Calculated properties

[HSE06@PBE] HgSbSe2S, 2D form: theoretical Eg = 1.46 eV
[PET-OMat-S (machine-learned potential)] Ir2TaZrSi2 (space group #31): G_VRH = 98.79 GPa, Hill-averaged Young's modulus = 258.3 GPa, VRH Poisson's ratio = 0.307, polycrystalline longitudinal sound velocity = 5.290 km/s, isotropic aggregate VS = 2.790 km/s, Debye temperature ΘD from the average sound velocity = 372.1 K
[PET-OMAD-S (machine-learned potential)] InAlB3N5 (space group #8): bulk modulus B = 258 GPa
[MACE-MPA-0+D3(BJ) (machine-learned potential)] Nb2LiKO6 (space group #146): cell volume per atom = 12.7 Å³/atom
[PBE] BiRb3, film with its surfaces parallel to the (0001) planes, ~12 Å thick: a-axis lattice constant = 6.537 Å, average nearest-neighbor distance ⟨dNN⟩ = 3.839 Å, z_max − z_min of the atomic positions = 9.675 Å
[r2SCAN] ordered In0.5Al0.5Bi (space group #38): cell volume per atom = 28.4 Å³/atom
[PBE] HfTeO5 (space group #62) (remark: doubtful): ΔEf = -1.89 eV atom⁻¹
[revPBE] Cs2SnI6 (space group Fm-3m), (111) surface, 20.0 Å film: ionization potential = 5.56 eV; vs experimental value: Cs2SnI6 (Fm-3m): ionisation energy = 5.94 eV (powder, 300 K, UPS)
[HSE06@PBE] GaIn5Te5Se, 2D form: theoretical Eg = 1.82 eV
[rVV10] CrSiTe3 (space group #148), 2D form, 1L: cleavage energy Ecl = 0.37 J/m²
[r2SCAN+D3(BJ)] BiSbSTe2 (space group R3m), sheet, 1 layer (remark: doubtful): ionization potential = 5.02 eV
[optB88-vdW] NbS2Cl2 (space group #12): ΔEf = -1.38 eV atom⁻¹
[PBE] AlBP2 (space group #156), (11-20) face, 10.5 Å thick film: conduction band minimum below the vacuum level = 4.10 eV
[r2SCAN] Rh2O3(II)-type In2O3, (010) face, 11.0 Å thick film: γ_surf = 1.58 J/m²
[PBE] Cs3KCl4 (space group Im-3m): Debye temperature ΘD from the average sound velocity = 154.1 K
[PBEsol] MgTiO3, N substituting for O in a sheet, 1 in 18 (remark: doubtful): conduction band minimum below the vacuum level = 3.81 eV
[AM05] InAlAsSb (space group R3m), neutral As vacancy, 28-atom cell, from the pure elements (remark: doubtful: it includes the strain energy of another functional's geometry): formation enthalpy = 1.20 eV
[PBE] Al6As5Sb (space group P3m1), Te substituting for As (site 2 of 5), 1 in 20: theoretical HOMO-LUMO gap = 0.000 eV
[LDA] D019 InTi3, (0001) face, 9.5 Å thick film (remark: doubtful: it includes the strain energy of another functional's geometry): γ_surf = 1.96 J/m²
[MACE-MPA-0 (machine-learned potential)] AlGaB2N4 (space group #156), (11-20) face, 7.2 Å thick film: γ_surf = 0.51 J/m²
[PBEsol] Al10MoNb (space group #148), Al_{Mo}[0] center, 48-atom host supercell: N(E) within ~0.4 eV of EF = 0.281 states/eV per atom
[PBEsol] D019 ZrNi3 (space group P63/mmc), Al substituting for Ni, 1 in 18: N(E) within ~0.4 eV of EF = 0.484 states/eV per atom
[PBEsol] ZnCdSSe (space group #160), (11-20) face, 10.0 Å thick film: γ_surf = 0.27 J/m²
[PBEsol] ZnSiAsSb (space group R3m), (11-20) surface, 8.2 Å film: ionization potential = 4.87 eV